Simulation summary

Within r²SCAN+rVV10, CsCuAl2Te4 (cesium copper aluminum telluride) (space group Ama2) is found to have a shear modulus of elasticity of 7.8 GPa and a tensile modulus of 20.7 GPa.
Within DFT-r2SCAN, Ta5W2Mo2B2 (tantalum tungsten molybdenum boride) (space group Cmmm) is found to have a shear modulus of elasticity of 113 GPa and a tensile modulus of 297 GPa.
Within DFT-r2SCAN, Hf4AlC2 (space group Cmcm) is found to have a shear modulus of elasticity of 115 GPa and a tensile modulus of 280 GPa.
Within DFT-r2SCAN, half-Heusler ThRhSb is found to have a shear modulus of elasticity of 47 GPa and a tensile modulus of 125 GPa.
the La-Mg-Pd compound LaMg2Pd (space group Cmcm) was studied in DFT-r2SCAN, where its shear modulus of elasticity equals 25 GPa and its tensile modulus equals 65 GPa.
Dy2WO6 (dysprosium tungsten oxide) (space group C2/c) was studied in DFT-r2SCAN, where its shear modulus of elasticity equals 56 GPa and its tensile modulus equals 149 GPa.
Zn3InNS3 (space group R3m) was studied in r²SCAN+rVV10, where its shear modulus of elasticity equals 38 GPa and its tensile modulus equals 101 GPa.
Within DFT-PBEsol, the Os-Zn compound OsZn5 (space group Immm) is found to have a shear modulus of elasticity of 74 GPa and a tensile modulus of 192 GPa.
calciborite (CaB2O4) was studied in DFT-r2SCAN, where its shear modulus of elasticity equals 59 GPa and its tensile modulus equals 151 GPa.
cubic BaF2 was studied in DFT-r2SCAN, where its shear modulus of elasticity equals 26 GPa and its tensile modulus equals 67 GPa. Measurements on it find a shear modulus of 25.5 GPa (298 K, ultrasonic pulse superposition) and a Young's modulus of 65.3 GPa (single crystal, in the (111) plane, from single-crystal elastic compliances).
FeGaRh2O6 (iron gallium rhodium oxide) (space group Pc) was studied in r²SCAN+U, where its shear modulus of elasticity equals 101 GPa and its tensile modulus equals 266 GPa.
Ta2VIr3Ge3 (tantalum vanadium iridium germanide) (space group Imm2) was studied in DFT-r2SCAN, where its shear modulus of elasticity equals 82 GPa and its tensile modulus equals 217 GPa.